Calculated properties

Formula & Space group & System & Theory & Remark & Result & measured \\
\hline
amorphous MoO3 with 4.1 OH per nm² (a model of molybdenum's native oxide) & - & butanethiol adsorbed, 1.46 nm² cell, gas at 10 Pa & transition-state theory on rev-vdW-DF2//r2SCAN+rVV10 & not checked against measurements; one patch of a glass that a learned potential made & log10 of the equilibrium fractional coverage by the intact molecule at 250 °C, ignoring reactions -6.6 & - \\
gaseous VOBr & - & name: bromooxovanadium & ωB97M-V//ωB97X-D3(BJ) & the singlet is spin-contaminated, so the true gap is probably about twice this & singlet energy relative to the triplet (without ZPE) 0.42 eV & - \\
reaction MoOF4(g) + 2 Al(CH3)3(g) → Mo(s) + 2 Al(CH3)F2(g) + CO(g) + 3 CH4(g) & - & - & ωB97M-V with measured sublimation enthalpies & this method missed its lab check & ΔrH(298 K) -6.04 eV & - \\
m-hafnium oxide & - & Hf-site vacancy (V_Hf), net spin 0 μB at charge -2 and 1 μB at charge -3, in a metastable form at charge -2 & DFT (r2SCAN) & one charge is never the lowest (negative U); this method missed its lab check & (2-/3-) CTL above the VBM 0.70 eV; (2-/3-) CTL below the CBM 3.88 eV & - \\
rutile tin dioxide & P4_2/mnm & Fe substituting for Sn (Fe_Sn), charge -1, spin 5/2, about D2h symmetry, nucleus: O with 2 Sn at 2.04 Å and 1 Fe at 2.05 Å, 2.05 Å from the atom with the most spin, mean of 2 alike & hybrid DFT (HSE06) & - & PAW-sphere p spin population of the atom 0.065 electrons & - \\
single titanium adatom on a bare AlN(10-10) surface & - & - & transition-state theory on PBEsol with r2SCAN+rVV10's prefactor & the same calculation in r2SCAN+rVV10 missed its lab check on barriers; the adatom is metastable, as it's lower once it enters or rearranges the surface; assumes that the spin changes freely along the path & Γ_hop per path in the easiest direction at 25 °C 0.00037 s⁻¹; Γ_hop per path in the easiest direction at 100 °C 0.72 s⁻¹; Γ_hop per path in the easiest direction at 250 °C 4000 s⁻¹; Γ_hop per path in the easiest direction at 400 °C 490000 s⁻¹ & - \\
amorphous InGaZnO4 generated with a cooling rate of 270 K/ps & - & O atom (bonded to 1 In and 2 Ga; 2.58 Å from the defect) at an O vacancy (charge 0; the missing O was bonded to 1 In, 2 Ga and 1 Zn; nearest metals Ga at 1.5 Å, Zn at 1.7 Å, Ga at 2.4 Å, In at 2.5 Å and In at 3.5 Å) & DFT (r2SCAN) & such values missed their lab check; a learned potential made the glass & ¹⁷O quadrupolar coupling constant C_Q 5.39 MHz; η (EFG) 0.78 & - \\
Si(100)(2×1)-F, one F atop each dimer atom & - & etch step (*Ge)SiF3 + HF(g) → *GeH + SiF4(g) (HF breaking the last Si-Ge back bond; once the site has reacted with 2 F2; Ge in place of three of the site's Si neighbours), 1.18 nm² cell & r2SCAN+rVV10 & - & zero-point energy correction to the pre-reaction adsorption energy 0.08 eV; difference in zero-point vibrational energy between the separated products and the separated reactants 0.01 eV & - \\
a-Al2O3-coated a-InGaZn4O7 & - & added Si atom (bonded to 4 O at 1.63 to 1.69 Å; 2.6 Å into the amorphous InGaZn4O7 from the interface) at Si on Zn's site with added H (charge +3; 2.3 Å into the amorphous InGaZn4O7 from the interface) in a stack & r2SCAN ΔSCF on HSE06 geometries & atoms' shifts narrowly missed their lab check; one small model of the interface; includes a wider rearrangement of the stack & Si 2p core-level binding energy referenced to the a-InGaZn4O7 VBM (calibrated against one experimental line) 101.87 eV & - \\
Q³ α-cristobalite SiO2(101) surface (4.9 SiOH nm⁻²) & - & band of the antisymmetric C-H stretch of CH3 bonded to N (the highest in wavenumber of 3 such; one mode per cell) at the reacting site after the step O-H* + Hf(NEtMe)4 → O-Hf(NEtMe)3* + HNEtMe, 1.6 nm² cell & rev-vdW-DF2 & such values missed their lab check in r2SCAN+rVV10; the product may have lower forms & band position (harmonic approximation) 3050 cm^-1 & - \\
molybdenum disilicide (MoSi2) & I4/mmm & free-standing [110] nanowire (d = 1.26 nm), 42 atoms per repeat, as Mo14Si28 & RPBE on rescaled r2SCAN geometries & this method missed its lab check on elements' work functions & Φ 4.22 eV & - \\
outward H diffusion at CoSi2(110) (Co/Si termination) & - & 1.2 H atoms/nm², from its most stable site up to 2.15 Å deep to that on the surface, no tunneling & r2SCAN+rVV10 + harmonic transition-state theory on rescaled rev-vdW-DF2 geometries and vibrations & not checked against measurements & log10 k (k in s⁻¹) at 200 °C 13.0; log10 k (k in s⁻¹) at 300 °C 13.1; log10 k (k in s⁻¹) at 400 °C 13.1 & - \\
molybdenum phosphide (MoP) & P-6m2 & suspended (0001)-oriented film, 0.8 nm in thickness,, 5 atomic layers, both faces Mo-terminated, with 5.5 N atoms/nm² adsorbed in an ordered layer on the top face & DFT (r2SCAN) & - & relaxed d_1,2 (top layer = 1) 1.601 Å; relaxed d_2,3 (top layer = 1) 1.569 Å; relaxed d_3,4 (top layer = 1) 1.689 Å & - \\
the gas-phase reaction SnCl3(NC4H8) → SnCl3 + NC4H8 & - & NC4H8: pyrrolidino & a collision-limit estimate on PBE0-D3(BJ) & not checked against measurements & upper limit of log10 k∞ (k∞ in s⁻¹) at 200 °C -5.1; upper limit of log10 k∞ (k∞ in s⁻¹) at 300 °C -0.7; upper limit of log10 k∞ (k∞ in s⁻¹) at 400 °C 2.3 & - \\
gaseous BiI3⁺ & - & doublet, rearranged, cation of: bismuth triiodide & ωB97X-D3(BJ) & - & ω_harm (mode 1 of 6, numbered by increasing wavenumber) 50 cm^-1; ω_harm (mode 2 of 6, numbered by increasing wavenumber) 58 cm^-1; ω_harm (mode 3 of 6, numbered by increasing wavenumber) 113 cm^-1; ω_harm (mode 4 of 6, numbered by increasing wavenumber) 152 cm^-1; ω_harm (mode 5 of 6, numbered by increasing wavenumber) 200 cm^-1; ω_harm (mode 6 of 6, numbered by increasing wavenumber) 214 cm^-1 & - \\
aqueous cleavage of the Si-O bond of Si(OH)2-O in the ring Si(OH)2O(Si(OH)2O)2 (a cluster model of strained SiO2) by HF2⁻ & - & 3 further explicit waters, etchant at 1 mol/L, associative path & ωB97M-V/SMD//B3LYP-D4 & this method missed its lab check & gas-phase electronic contribution to ΔG‡ at 25 °C -10.0 kJ mol⁻¹; solvation contribution to the Gibbs free energy of activation (implicit solvent, 25 °C) 60.3 kJ mol⁻¹; zero-point energy contribution to the Gibbs free energy of activation at 25 °C -3.7 kJ mol⁻¹; thermal enthalpy term in the activation free energy at 25 °C -1.8 kJ mol⁻¹; activation entropy term −TΔS‡ at 25 °C 3.7 kJ mol⁻¹ & - \\
an isolated pair of neutral V and Hg atoms & - & lowest electronic state found, relative to the separate atoms & scalar-relativistic MP2 & not checked against measurements & interatomic potential at 1 Å 170.7 eV; interatomic potential at 1.1 Å 110.3 eV; interatomic potential at 1.2 Å 72.49 eV; interatomic potential at 1.3 Å 48.47 eV; interatomic potential at 1.4 Å 32.54 eV; interatomic potential at 1.5 Å 22.28 eV & - \\
CHOH* → COH* + H* on the Si-terminated TaSi2(10-12) surface & - & - & optB88-vdW//rev-vdW-DF2 & not checked against measurements; the surface itself rearranges & reaction energy for separately adsorbed reactants and products 0.06 eV & - \\
elementary step SiH4* + * → SiH3* + H* on W(110) & - & - & r2SCAN+rVV10//rev-vdW-DF2 & not checked against measurements & reaction energy for separately adsorbed reactants and products -0.41 eV & - \\
aqueous-phase [Hg(C6H5N3)(OH)(H2O)2]+ & - & distorted seesaw, singlet, ligand bound by 1 ring N, protonated at ring N; ligand, in any protonation state: benzotriazole & B3LYP-D4/C-PCM with no outer waters & - & Hg-N(ring) coordination bond length 2.088 Å; d(Hg–OH) 2.006 Å; shortest mercury–water bond length 2.699 Å; longest Hg–OH2 bond length 2.773 Å & - \\
HfZrO4 & Pc & N on O's site, polar orthorhombic phase, Hf and Zr in alternate (001) planes, charge +1, at a 3-fold site of O, C1 symmetry, local vibrational mode: the only one & HSE06 at r2SCAN's lattice & its lab check passed, but had no case like this; may lie within the host's longitudinal optical band & harmonic wavenumber ν̃ 857 cm^-1 & - \\
an O vacancy holding one H in amorphous In-Zn oxide (In:Zn = 1:1) & - & Fermi level at the conduction band minimum, against ½O2 and ½H2 & hybrid DFT (HSE06) & a learned potential made the glass; not checked against measurements; some of its traps are shallow in r2SCAN, and may ionise in a larger cell & formation energy spread (1σ) over sites at charge -1 0.75 eV & - \\
HfAl & Cmcm & 0.2 at.% excess Hf & PBEsol + transition-state theory with r2SCAN vibrations & the same calculation in r2SCAN missed its lab check on diffusion in compounds; a lower path may exist & activation energy for net-transport (not tracer) diffusion of Hf along the a axis at 300 °C 2.66 eV; log₁₀ of the a-axis Hf diffusivity for net mass transport (not the tracer diffusivity) in cm²/s at 100 °C -40.6; log₁₀ of the a-axis Hf diffusivity for net mass transport (not the tracer diffusivity) in cm²/s at 300 °C -28.0; log₁₀ of the a-axis Hf diffusivity for net mass transport (not the tracer diffusivity) in cm²/s at 400 °C -24.6 & - \\
clean NiSi(010) (Pnma setting, b the shortest axis) & - & reaction [C4H9S]* + HfCl4 → Cl* + [C4H9S]HfCl3 at a full inhibitor layer of butanethiol (bound by BuSH → C4H9S* + H*; 4.4 per nm²), less one molecule per cell,, 1.13 nm² cell, gas at 10 Pa & transition-state theory on r2SCAN+rVV10 & not checked against measurements; from a constrained structure, not a true saddle; the reference layer relaxed to a lower form; the separated products may be too high; the slab has a lower form; with estimated vibrations & log10(r_net / s⁻¹) per site at 150 °C, competing reactions neglected -5.9; log10(r_net / s⁻¹) per site at 250 °C, competing reactions neglected -2.0; log10(r_net / s⁻¹) per site at 350 °C, competing reactions neglected -0.6 & - \\
Al3Sc & Pm-3m & Cr on Al's site at the superlattice intrinsic stacking fault on (111), with a shift of 1/3[-1-12] & RPBE on r2SCAN geometries & not checked against measurements & ΔE_seg (site adjacent to the fault plane, nearest position, negative = segregation favored) -0.166 eV & - \\
Heusler Ru2NbAl & - & - & RPBE & it has a gap in HSE06, so may be no metal & cell parameter a 6.2164 Å & a = 6.15 Å (295 K, powder X-ray diffraction) \\
amorphous Si3N4 with 4.3 NH2 and 4.3 NH per nm² & - & reaction NH2* + benzaldehyde → N=C7H6* + H2O, 1.16 nm² cell, gas at 10 Pa & transition-state theory on ωB97M-V//r2SCAN+rVV10 & r2SCAN+rVV10 missed its lab check on sticking probabilities; its edge-sharing tetrahedra may be unusually reactive; one patch of a glass that a learned potential made; the saddle may be that of another motion; the slab has a lower form; with estimated vibrations & log10(r_net / s⁻¹) per site at 150 °C, competing reactions neglected -14.5; log10(r_net / s⁻¹) per site at 250 °C, competing reactions neglected -12.3; log10(r_net / s⁻¹) per site at 350 °C, competing reactions neglected -10.8; log10(r_net / s⁻¹) per site at 450 °C, competing reactions neglected -9.8 & - \\
Br_Si in NiSi2(111) (Si termination, depth 3.0 Å) & - & - & rev-vdW-DF2 & this method missed its lab check on pure metals & E_f(Br_Si) vs. HBr(g) − 0.5 H2(g) and solid Si 3.00 eV; energy of segregation from the corresponding site 4.6 Å deep to this site (negative if favorable) -0.09 eV & - \\
a-InZnO (In:Zn = 1:5) & - & O atom (bonded to 1 In and 4 Zn; 3.81 Å from the defect) at an O vacancy holding two H (charge +2; as one H on metal and a hydroxyl; the missing O was bonded to 3 In; nearest metals In at 2.1 Å, In at 2.2 Å, In at 2.9 Å, Zn at 3.5 Å and In at 3.6 Å) & HSE06 on r2SCAN geometries & such values missed their lab check; a learned potential made the glass & ¹⁷O quadrupolar coupling constant C_Q -2.31 MHz & - \\
O-adsorbed Ru(0001) (θ = 1.3 O/nm², initially adsorbate-free surface) & - & reaction O(g) → O(surface), 0.76 nm² cell & RPBE//r2SCAN+rVV10 & r2SCAN+rVV10 missed its lab check & coverage-averaged reaction energy, 0 → this coverage -5.49 eV & - \\
Be-substituted rocksalt MgO (1 Be_Mg per 16-f.u. cell) & - & stress-free, space group R3m & r2SCAN+rVV10 & not checked against measurements & effective number of neighbours coordinating beryllium 3; maximum atomic displacement of Be relative to its ideal position 0.58 Å; maximum atomic displacement of O relative to its ideal position 0.15 Å & - \\
the reaction Co(CH3N(CH2)CH2CH2N(CH3)CH3)* → Co* + CH3N(CH2)CH2CH2N(CH3)CH3* on Al/Co-terminated CoAl(110) & - & - & rev-vdW-DF2 & this method puts whole depositions too far uphill; the program warned about an electronic state & reaction energy for separately adsorbed reactants and products 0.44 eV & - \\